Calculated properties

Task: estimate the r2SCAN meta-GGA result for γ-TiH in No. 131.
Answer: electron-phonon resistivity at 300 K 30.9 μΩ-cm

Task: estimate the r2SCAN meta-GGA result for CuPSe3 in No. 162.
Answer: mass density 4.79 g cm⁻³, cohesive energy E_c 3.10 eV/atom and total density of states (TDOS) at E_F 0.44 per eV per atom

Task: estimate the r2SCAN meta-GGA result for AlSnO(BO3) in No. 62.
Answer: volume 11.4 A^3/atom

Task: estimate the r2SCAN meta-GGA result for NaOH in No. 63.
Answer: ion-clamped dielectric constant 2.32, min. optical phonon freq. (Γ point) 123 cm-1 and frequency of the highest optical mode at the Γ point (LO–TO splitting included) 3698 cm-1

Task: estimate the r²SCAN+rVV10 result for LuThO3I in No. 129.
Answer: min. optical phonon freq. (Γ point) 42 cm-1, frequency of the highest optical mode at the Γ point (LO–TO splitting included) 597 cm-1 and minimum eigenvalue of the static dielectric tensor 7.91

Task: estimate the r²SCAN+rVV10 result for Cs3Sb2I9 in No. 160.
Answer: volume 44.6 A^3/atom
Experimentally, Cs3Sb2I9 (P-3m1) has a volume of 46.04 Å³/atom (diffraction).

Q: What does r2SCAN meta-GGA give for PrIr2Be2 in Fddd?
A: The formation enthalpy is -0.63 eV/atom.

Q: What does the Bethe-Salpeter equation (on r²SCAN's bands) give for CsAcO2 in No. 194 (gap: G0W0)?
A: The S_1 exciton binding energy (BSE) is 0.451 eV.